Simulation summary

orthorhombic As2BaCu [Cmcm] by GGA-PBEsol (remark: without LO-TO splitting) => highest Γ-point phonon frequency 201 1/cm
L12-ordered CrPt3 by r²SCAN => lattice parameter a 3.896 Å, ρ 17.89 g cm⁻³, ⟨dNN⟩ 2.755 Å, shortest Cr–X distance (X in the first shell) 2.755 Å, distance from Cr to its farthest first-shell neighbor 2.755 Å; vs experiment: a = 3.874 Å (quoted Cr-Cr distance along the cube edge)
rhombohedral AgGa2La [R-3m] by AM05 => atomic volume 21.7 Å³/atom
trigonal Cd2Cl6Mn [P-31m] by optPBE-vdW (remark: doubtful) => hole effective mass (harmonic mean over directions) 2.011 m0
tetragonal CuScZnZr [P4mm] by PBEsol+SOC => net magnetic moment μ 0.12 μ_B/atom
BiF3 [Cmcm] by r2SCAN+D3(BJ) => atomic volume 13.4 Å³/atom; vs experiment: BiF3 (Fm-3m): volume = 12.10 Å³/atom (295 K, diffraction)
monoclinic Al6Cu3Hf2Sc [C2/m] by WC (remark: doubtful: it includes the strain energy of another functional's geometry) => formation energy per atom -0.38 eV/atom
triclinic MnTi4Zr [P-1] by r²SCAN => lattice parameter a 4.479 Å, unit-cell edge length b 5.312 Å, c-axis lattice parameter 5.503 Å, ρ 5.556 g cm⁻³, ⟨dNN⟩ 2.561 Å, mean nearest-neighbour (NN) distance of zirconium for a coordination number of 14 3.016 Å
tetragonal CGa2Ti6 [P4/mmm] by HSE (remark: without LO-TO splitting) => highest Γ-point phonon frequency 722 1/cm
rock-salt CaO [Fm-3m], -3% uniaxial strain along [110] by rigid-ion Morse (force field) => atomic volume 13.4 Å³/atom; vs experiment: unstrained CaO (Fm-3m): volume = 13.97 Å³/atom (293 K, diffraction)
rhombohedral Be4NaP3 [R-3m] by r²SCAN => formation energy per atom -0.43 eV/atom
tetragonal GeMn4Pd4 [I4/mmm], with the lattice vectors of Ag4Pd4Ge by r²SCAN (remark: without LO-TO splitting) => highest Γ-point phonon frequency 228 1/cm